Computed values

hexagonal plutonium(III) oxide was studied in r2SCAN meta-GGA, where its net magnetic moment equals 2.0 μB per atom.
MnPt2Se6 [C2/m] (spins alternating (001) planes) was studied in r²SCAN+rVV10, where its density equals 7.558 g/cm³ and its mean distance to the nearest neighbour equals 2.498 Å.
Po3AsP [P2/c] (+2.25% biaxial strain in the (100) plane) was studied in rev-vdW-DF2, where its energy relative to the unstrained cell equals 5.398 meV/atom and its mean in-plane stress, positive in tension equals 1.157 GPa.
Within SCAN, NaCu₂VS₄ [P4̄2m] is found to have a hole mass (harmonic mean over directions) of 0.814 m_e.
RuBi₄Br₂ [I4/m] ((110) plane strained biaxially by +3%, remaining dimensions unchanged) was studied in PET-OMat-S+D3(BJ) (machine-learned potential), where its energy relative to the unstrained cell equals 5.522 meV/atom and its mean in-plane stress, positive in tension equals 0.766 GPa.
Na₂Cd₂GeSn [P6̄m2] (constrained to the Na₂Zn₂GeSn lattice) was studied in DFT (PBEsol), where its calculated band gap equals 0.0 eV.
Li₂TlGaSe₄ [I4̄2m] ([001], [110] shear strain component = +3%) was studied in DFT (PBEsol), where its calculated smallest direct gap equals 0.685 eV.
Cu₄CoAl₅ [P4/mmm] was studied in SevenNet-0 (machine-learned potential) (remark: doubtful: it relaxed to a cell whose proportions differ from the given one's by over 8%), where its volume equals 13 Å³ per atom.
MgCrMn2B4 [Pmmm] was studied in SevenNet-l3i5 (machine-learned potential), where its volume equals 9 Å³ per atom.
Within HSE06 hybrid DFT, BaPt₂P [I4₁/amd] is found to have a bulk modulus of 91 GPa.
Experimentally, Mg4Ta2O9 (P-3c1) at ambient pressure has a volume of 10.82 Å³/atom (diffraction). corundum-type Mg₄Ta₂O₉ (at a pressure of 3 GPa) was studied in MACE-MPA-0 (machine-learned potential), where its volume equals 11 Å³ per atom.
Within DFT (PBEsol), ScPb₂TaO₆ [P4/mbm] (-1% [100] uniaxial strain) is found to have a volume of 13 Å³ per atom.